DFT results

Formula & Space group & Case & Theory & Remark & Result & measured \\
\hline
rhombohedral Mg$_{2}$SnSiO$_{6}$ & #146 & - & SevenNet-0 (machine-learned potential) & - & average volume per atom 10 A^3/atom & - \\
rhombohedral Ta$_{4}$V$_{3}$C$_{7}$ & #166 & - & PBE & - & E$_{f}$ -0.5 eV per atom & - \\
tetragonal Ca$_{3}$CrReSe$_{7}$ & #107 & - & PBE & - & calculated electronic band gap 0.0 eV & - \\
HfZr2TiSe8 & Pmm2 & - & PBEsol & - & E$_{f}$ -1.0 eV per atom & - \\
rhombohedral ScLaTiAlO$_{6}$ & #146 & - & r2SCAN & doubtful: it includes the strain energy of another functional's geometry & E$_{f}$ -3.4 eV per atom & - \\
monoclinic BeCd$_{2}$HgTe$_{4}$ & #6 & -0.75% biaxial strain in the (010) plane & PBE & - & CBM effective mass 0.07 m₀ & - \\
trigonal SnO$_{2}$ & #154 & - & r2SCAN & - & calculated direct gap E$_{g}$,dir 2.338 eV & SnO2 (rutile, P42/mnm): band gap = 3.62 eV (298 K) \\
cubic TlBr & #221 & - & PET-MAD-S 1.6 (machine-learned potential) & - & average volume per atom 32 A^3/atom & volume = 31.52 Å³/atom (diffraction) \\
trigonal Te & P3221 & +2.4% uniaxial strain along [0001] & PBE+D3(BJ) & - & lowest zone-center optical phonon frequency (negative if imaginary) 78.43 1/cm & - \\
InBi & F-43m & - & PW91 & doubtful & DOS within ~0.2 eV of E$_{F}$ 0.116 states/eV per atom & - \\
trigonal MgZnO$_{2}$ & #156 & - & PBEsol+D3 & - & lowest zone-center optical phonon frequency (negative if imaginary) 129.0 1/cm & - \\
monoclinic MoTe$_{2}$ & - & - & LDA (VWN) & - & DOS within ~0.4 eV of E$_{F}$ 0.373 states/eV per atom & - \\
CuPt-ordered InGaP2 & R3m & - & MACE-MPA-0 (machine-learned potential) & - & average volume per atom 24 A^3/atom & - \\
rhombohedral Na$_{2}$SbNbO$_{6}$ & #148 & - & PBE & - & reciprocal of the direction-averaged inverse hole effective mass 2.596 m₀ & - \\
GaAlP2 & P3m1 & +0.8% uniaxial strain along [0001] & GFN1-xTB (tight binding) & - & lowest zone-center optical phonon frequency (negative if imaginary) 82.36 1/cm & - \\
cubic ZrO2 & Fm-3m & at 6 GPa & PBEsol & - & unit cell dimension a 5.029 Å; volumetric mass density 6.434 g/cm³; average nearest-neighbor distance 2.178 Å; d$_{min}$(Zr–first shell) 2.178 Å; maximum first-shell bond length around zirconium 2.178 Å; relative volume change -2.221 % & ZrO2 (Fm-3m) at ambient pressure: a = 5.143 Å (diffraction); ZrO2 (cubic, Fm-3m) at ambient pressure: density = 5.9 g/cm³ (stabilised with CaO) \\
cubic AlPb$_{2}$PS$_{6}$ & #225 & - & PBEsol & without LO-TO splitting & highest phonon wavenumber at q = 0 (without LO–TO splitting) 375 1/cm & - \\
trigonal Ga$_{3}$AlP$_{4}$ & #156 & +2% uniaxial strain along [0001], other dimensions held & PBEsol & - & CBM effective mass 0.29 m₀ & - \\
orthorhombic PbPt$_{3}$S$_{4}$ & #47 & - & PET-OMAD-S (machine-learned potential) & - & E$_{f}$ -0.3 eV per atom & - \\
trigonal ScGaS$_{3}$ & #156 & at 1 GPa & r²SCAN+rVV10 & - & average volume per atom 21 A^3/atom & - \\
2H-CuInO$_{2}$ & - & -3% biaxial strain in the (0001) plane, other dimensions held & PBEsol & doubtful & d$_{min}$(Cu–first shell) 1.817 Å; maximum first-shell bond length around copper 1.817 Å & - \\
monoclinic PdNi$_{2}$ & #15 & - & PW91 & - & magnetic moment per atom 0.5 μ_B/atom & - \\
monoclinic K$_{2}$Hg$_{3}$Ge$_{2}$Se$_{8}$ & #5 & - & HSE06@PBE & - & calculated electronic band gap 1.7 eV & - \\
WMoS2Te2 & P-6m2 & - & PBE+D3(BJ) & doubtful: the gap is so narrow that the bands may be crossed or inverted & calculated electronic band gap 0.0 eV & - \\